DFT results

Within r2SCAN+DMFT at 600 K with a fixed double counting, paramagnetic, Mn3FeAl11 (space group P1) (double counting: fixed, bands: r2scan, kelvin: 600) is found to have a charge gap of the paramagnetic DMFT solution of 0.0 eV, a long-time μ_loc (DMFT) of 1.36 μ_B and a largest single-axis instantaneous local moment from dynamical mean-field theory of 2.24 μ_B.

Within r2SCAN+DMFT at 600 K with a fixed double counting, paramagnetic, rhombohedral HfMoC₂ (space group R3m) is found to have a charge gap of the paramagnetic DMFT solution of 0.0 eV, a DMFT mass renormalization of 1.00, an electronic specific heat coefficient γ per formula unit from dynamical mean-field theory of 0.3 mJ/(mol K²), a largest single-axis instantaneous local moment from dynamical mean-field theory of 1.71 μ_B and a largest dynamically screened local magnetic moment along a single axis in the paramagnetic phase (DMFT) of 0.10 μ_B.

hexagonal Mn₂Fe₃Ge (space group P6₃/mmc) (double counting: fixed, bands: r2scan, kelvin: 600) was studied in r2SCAN+DMFT at 600 K with a fixed double counting, paramagnetic, where its charge gap of the paramagnetic DMFT solution equals 0.0 eV, its largest dynamically screened local magnetic moment along a single axis in the paramagnetic phase (DMFT) equals 3.45 μ_B and its largest single-axis instantaneous local moment from dynamical mean-field theory equals 3.64 μ_B.

tetragonal Ba₂CoN (space group I4/mcm) (double counting: fixed, bands: r2scan, kelvin: 600) was studied in r2SCAN+DMFT at 600 K with a fixed double counting, paramagnetic, where its charge gap of the paramagnetic DMFT solution equals 0.0 eV, its DMFT mass renormalization equals 1.24, its electronic specific heat coefficient γ per formula unit from dynamical mean-field theory equals 10.1 mJ/(mol K²), its largest dynamically screened local magnetic moment along a single axis in the paramagnetic phase (DMFT) equals 0.28 μ_B and its largest single-axis instantaneous local moment from dynamical mean-field theory equals 1.47 μ_B.

Within r2SCAN+DMFT at 600 K with a fixed double counting, paramagnetic, tetragonal Fe₅B₃ (space group I4/mcm) (double counting: fixed, kelvin: 600) is found to have a charge gap of the paramagnetic DMFT solution of 0.0 eV.

Within PBEsol+DMFT at 600 K with a fixed double counting, paramagnetic, tetragonal Sc₂TiCoPd₈ (space group P4/mmm) (double counting: fixed, bands: pbesol, kelvin: 600) is found to have a charge gap of the paramagnetic DMFT solution of 0.0 eV.

rhombohedral Pd₃S₈ (space group R-3) was studied in PBEsol+DMFT at 600 K with a fixed double counting, paramagnetic, where its charge gap of the paramagnetic DMFT solution equals 0.0 eV, its DMFT mass renormalization equals 1.10, its electronic specific heat coefficient γ per formula unit from dynamical mean-field theory equals 12.1 mJ/(mol K²), its largest single-axis instantaneous local moment from dynamical mean-field theory equals 0.94 μ_B and its largest dynamically screened local magnetic moment along a single axis in the paramagnetic phase (DMFT) equals 0.08 μ_B.

Within r2SCAN+DMFT at 600 K with a fixed double counting, paramagnetic, Ti3H2Se3 (space group P-62m) (double counting: fixed, bands: r2scan, kelvin: 600) is found to have a charge gap of the paramagnetic DMFT solution of 0.0 eV, a DMFT mass renormalization of 1.31, an electronic specific heat coefficient γ per formula unit from dynamical mean-field theory of 20.1 mJ/(mol K²), a largest dynamically screened local magnetic moment along a single axis in the paramagnetic phase (DMFT) of 0.23 μ_B and a largest single-axis instantaneous local moment from dynamical mean-field theory of 1.58 μ_B.

Within PBEsol+DMFT at 600 K with a fixed double counting, paramagnetic, orthorhombic WFeSi (space group Pnma) (double counting: fixed, bands: pbesol, kelvin: 600) is found to have a charge gap of the paramagnetic DMFT solution of 0.0 eV, a DMFT mass renormalization of 1.70, an electronic specific heat coefficient γ per formula unit from dynamical mean-field theory of 9.0 mJ/(mol K²), a largest dynamically screened local magnetic moment along a single axis in the paramagnetic phase (DMFT) of 0.60 μ_B and a largest single-axis instantaneous local moment from dynamical mean-field theory of 1.81 μ_B.

Within r2SCAN+DMFT at 600 K with a fixed double counting, paramagnetic, NiCoSeS3 (space group P21) (double counting: fixed, bands: r2scan, kelvin: 600) is found to have a charge gap of the paramagnetic DMFT solution of 0.0 eV and a largest dynamically screened local magnetic moment along a single axis in the paramagnetic phase (DMFT) of 0.60 μ_B.

Within PBEsol+DMFT at 600 K with a fixed double counting, paramagnetic, tetragonal Co₅Al₄ (space group I4/mmm) (double counting: fixed, bands: pbesol, kelvin: 600) is found to have a charge gap of the paramagnetic DMFT solution of 0.0 eV, a DMFT mass renormalization of 2.23, an electronic specific heat coefficient γ per formula unit from dynamical mean-field theory of 52.2 mJ/(mol K²), a largest dynamically screened local magnetic moment along a single axis in the paramagnetic phase (DMFT) of 0.72 μ_B and a largest single-axis instantaneous local moment from dynamical mean-field theory of 1.52 μ_B.

Within r2SCAN+DMFT at 600 K with a fixed double counting, paramagnetic, TiTa2FeCoGeC3 (space group P4mm) (double counting: fixed, bands: r2scan, kelvin: 600) is found to have a charge gap of the paramagnetic DMFT solution of 0.0 eV, a largest dynamically screened local magnetic moment along a single axis in the paramagnetic phase (DMFT) of 0.62 μ_B and a largest single-axis instantaneous local moment from dynamical mean-field theory of 1.81 μ_B.

Within PBEsol+DMFT at 600 K with a fixed double counting, paramagnetic, orthorhombic Ni₉Sn (space group Cmmm) (double counting: fixed, bands: pbesol, kelvin: 600) is found to have a charge gap of the paramagnetic DMFT solution of 0.0 eV, a DMFT mass renormalization of 1.90, an electronic specific heat coefficient γ per formula unit from dynamical mean-field theory of 112.8 mJ/(mol K²), a largest dynamically screened local magnetic moment along a single axis in the paramagnetic phase (DMFT) of 0.30 μ_B and a largest single-axis instantaneous local moment from dynamical mean-field theory of 1.04 μ_B.

tetragonal KCo₄O₈ (space group I4/m) (double counting: following, bands: r2scan, kelvin: 600) was studied in r2SCAN+DMFT at 600 K, paramagnetic, where its charge gap of the paramagnetic DMFT solution equals 0.0 eV, its long-time μ_loc (DMFT) equals 0.45 μ_B and its DMFT instantaneous local magnetic moment equals 1.37 μ_B.

kagome CoSn (double counting: fixed, bands: r2scan, kelvin: 600) was studied in r2SCAN+DMFT at 600 K with a fixed double counting, paramagnetic, where its charge gap of the paramagnetic DMFT solution equals 0.0 eV, its DMFT mass renormalization equals 1.44, its electronic specific heat coefficient γ per formula unit from dynamical mean-field theory equals 3.5 mJ/(mol K²), its largest dynamically screened local magnetic moment along a single axis in the paramagnetic phase (DMFT) equals 0.21 μ_B and its largest single-axis instantaneous local moment from dynamical mean-field theory equals 1.39 μ_B. Experiment gives CoSn (P6/mmm) a band gap of 0 eV (metallic, no gap).

Within PBEsol+DMFT at 600 K with a fixed double counting, paramagnetic, cubic Nb₆Fe₇Al₁₆ (space group Fm-3m) (double counting: fixed, bands: pbesol, kelvin: 600) is found to have a charge gap of the paramagnetic DMFT solution of 0.0 eV, a DMFT mass renormalization of 1.63, an electronic specific heat coefficient γ per formula unit from dynamical mean-field theory of 121.3 mJ/(mol K²), a largest dynamically screened local magnetic moment along a single axis in the paramagnetic phase (DMFT) of 0.69 μ_B and a largest single-axis instantaneous local moment from dynamical mean-field theory of 1.80 μ_B.

rhombohedral manganese(VI) oxide (space group R-3c) (double counting: fixed, bands: pbesol, kelvin: 600) was studied in PBEsol+DMFT at 600 K with a fixed double counting, paramagnetic, where its charge gap of the paramagnetic DMFT solution equals 0.0 eV, its DMFT mass renormalization equals 2.22, its electronic specific heat coefficient γ per formula unit from dynamical mean-field theory equals 30.5 mJ/(mol K²), its largest dynamically screened local magnetic moment along a single axis in the paramagnetic phase (DMFT) equals 1.03 μ_B and its largest single-axis instantaneous local moment from dynamical mean-field theory equals 2.13 μ_B.

Within r2SCAN+DMFT at 600 K with a fixed double counting, paramagnetic, cubic Mo₃Co (space group Pm-3n) (double counting: fixed, bands: r2scan, kelvin: 600) is found to have a charge gap of the paramagnetic DMFT solution of 0.0 eV, a DMFT mass renormalization of 1.38, an electronic specific heat coefficient γ per formula unit from dynamical mean-field theory of 19.2 mJ/(mol K²), a largest dynamically screened local magnetic moment along a single axis in the paramagnetic phase (DMFT) of 0.46 μ_B and a largest single-axis instantaneous local moment from dynamical mean-field theory of 1.75 μ_B.

orthorhombic Sr₃Lu₂Fe₂Nb₂As₂N₆S (space group Immm) was studied in r2SCAN+DMFT at 600 K with a fixed double counting, paramagnetic, where its charge gap of the paramagnetic DMFT solution equals 0.0 eV, its largest single-axis instantaneous local moment from dynamical mean-field theory equals 2.33 μ_B and its largest dynamically screened local magnetic moment along a single axis in the paramagnetic phase (DMFT) equals 1.51 μ_B.

Within PBEsol+DMFT at 600 K with a fixed double counting, paramagnetic, trigonal K₃TlTi₂Nb₂Te₈ (space group P-3m1) (double counting: fixed, bands: pbesol, kelvin: 600) is found to have a charge gap of the paramagnetic DMFT solution of 0.0 eV, a DMFT mass renormalization of 1.63, an electronic specific heat coefficient γ per formula unit from dynamical mean-field theory of 37.6 mJ/(mol K²), a largest dynamically screened local magnetic moment along a single axis in the paramagnetic phase (DMFT) of 0.61 μ_B and a largest single-axis instantaneous local moment from dynamical mean-field theory of 1.79 μ_B.

hexagonal Li₅NiN₂ (space group P6/mmm) (double counting: fixed, bands: pbesol, kelvin: 600) was studied in PBEsol+DMFT at 600 K with a fixed double counting, paramagnetic, where its charge gap of the paramagnetic DMFT solution equals 1.0 eV, its largest dynamically screened local magnetic moment along a single axis in the paramagnetic phase (DMFT) equals 0.89 μ_B and its largest single-axis instantaneous local moment from dynamical mean-field theory equals 1.13 μ_B.

monoclinic MnRuSi₂ (space group P2₁) (double counting: fixed, bands: pbesol, kelvin: 600) was studied in PBEsol+DMFT at 600 K with a fixed double counting, paramagnetic, where its charge gap of the paramagnetic DMFT solution equals 0.0 eV, its DMFT mass renormalization equals 2.20, its electronic specific heat coefficient γ per formula unit from dynamical mean-field theory equals 20.5 mJ/(mol K²), its largest dynamically screened local magnetic moment along a single axis in the paramagnetic phase (DMFT) equals 1.20 μ_B and its largest single-axis instantaneous local moment from dynamical mean-field theory equals 2.21 μ_B.

Within r2SCAN+DMFT at 600 K with a fixed double counting, paramagnetic, tetragonal Lu₂Y₂FeCo₃C₄ (space group P-4m2) (double counting: fixed, bands: r2scan, kelvin: 600) is found to have a charge gap of the paramagnetic DMFT solution of 0.0 eV, a largest dynamically screened local magnetic moment along a single axis in the paramagnetic phase (DMFT) of 1.02 μ_B and a largest single-axis instantaneous local moment from dynamical mean-field theory of 1.94 μ_B.

tetragonal Sr₈Mo₈O₂₃ (space group I4/mmm) (double counting: following, bands: r2scan, kelvin: 600) was studied in r2SCAN+DMFT at 600 K, paramagnetic, where its charge gap of the paramagnetic DMFT solution equals 0.0 eV, its largest dynamically screened local magnetic moment along a single axis in the paramagnetic phase (DMFT) equals 0.93 μ_B and its largest single-axis instantaneous local moment from dynamical mean-field theory equals 1.95 μ_B.

Within r2SCAN+DMFT at 600 K with a fixed double counting, paramagnetic, hexagonal Li₂MgTi₃Sb₂Te₃ (space group P6₃mc) (double counting: fixed, bands: r2scan, kelvin: 600) is found to have a charge gap of the paramagnetic DMFT solution of 0.0 eV, a largest dynamically screened local magnetic moment along a single axis in the paramagnetic phase (DMFT) of 0.98 μ_B and a largest single-axis instantaneous local moment from dynamical mean-field theory of 1.79 μ_B.

Within PBEsol+DMFT at 600 K with a fixed double counting, paramagnetic, tetragonal VPd₅ (space group P4/nmm) (double counting: fixed, bands: pbesol, kelvin: 600) is found to have a charge gap of the paramagnetic DMFT solution of 0.0 eV, a DMFT mass renormalization of 1.45, an electronic specific heat coefficient γ per formula unit from dynamical mean-field theory of 17.3 mJ/(mol K²), a largest dynamically screened local magnetic moment along a single axis in the paramagnetic phase (DMFT) of 0.79 μ_B and a largest single-axis instantaneous local moment from dynamical mean-field theory of 2.07 μ_B.

hexagonal Co₂BeZn (space group P-6m2) (double counting: fixed, bands: pbesol, kelvin: 600) was studied in PBEsol+DMFT at 600 K with a fixed double counting, paramagnetic, where its charge gap of the paramagnetic DMFT solution equals 0.0 eV, its DMFT mass renormalization equals 1.80, its electronic specific heat coefficient γ per formula unit from dynamical mean-field theory equals 28.4 mJ/(mol K²), its long-time μ_loc (DMFT) equals 0.50 μ_B and its largest single-axis instantaneous local moment from dynamical mean-field theory equals 1.45 μ_B.

Ac2CoN2 (space group I4/mmm) (double counting: following, bands: r2scan, kelvin: 600) was studied in r2SCAN+DMFT at 600 K, paramagnetic, where its charge gap of the paramagnetic DMFT solution equals 0.0 eV, its largest dynamically screened local magnetic moment along a single axis in the paramagnetic phase (DMFT) equals 1.06 μ_B and its largest single-axis instantaneous local moment from dynamical mean-field theory equals 1.61 μ_B.

Within r2SCAN+DMFT at 600 K with a fixed double counting, paramagnetic, monoclinic YFeCuGe₂ (space group P2₁/m) (double counting: fixed, bands: r2scan, kelvin: 600) is found to have a charge gap of the paramagnetic DMFT solution of 0.0 eV, a largest dynamically screened local magnetic moment along a single axis in the paramagnetic phase (DMFT) of 0.82 μ_B and a largest single-axis instantaneous local moment from dynamical mean-field theory of 1.91 μ_B.

Within r2SCAN+DMFT at 600 K with a fixed double counting, paramagnetic, tetragonal MnPd₄H (space group P4/mmm) is found to have a charge gap of the paramagnetic DMFT solution of 0.0 eV, a largest single-axis instantaneous local moment from dynamical mean-field theory of 4.41 μ_B and a largest dynamically screened local magnetic moment along a single axis in the paramagnetic phase (DMFT) of 4.35 μ_B.

Within PBEsol+DMFT at 600 K with no U on the anions and a fixed double counting, paramagnetic, tetragonal calcium nickel nitride (space group P4₂/mmc) (double counting: fixed, bands: pbesol, kelvin: 600) is found to have a charge gap of the paramagnetic DMFT solution of 0.0 eV, a DMFT mass renormalization of 1.37, an electronic specific heat coefficient γ per formula unit from dynamical mean-field theory of 4.3 mJ/(mol K²), a largest dynamically screened local magnetic moment along a single axis in the paramagnetic phase (DMFT) of 0.14 μ_B and a largest single-axis instantaneous local moment from dynamical mean-field theory of 1.05 μ_B.

Within PBEsol+DMFT at 600 K with a fixed double counting, paramagnetic, monoclinic Sr₂Fe₂As₃P (space group Pm) (double counting: fixed, bands: pbesol, kelvin: 600) is found to have a charge gap of the paramagnetic DMFT solution of 0.0 eV, a DMFT mass renormalization of 1.99, an electronic specific heat coefficient γ per formula unit from dynamical mean-field theory of 20.8 mJ/(mol K²), a largest dynamically screened local magnetic moment along a single axis in the paramagnetic phase (DMFT) of 0.99 μ_B and a largest single-axis instantaneous local moment from dynamical mean-field theory of 2.08 μ_B.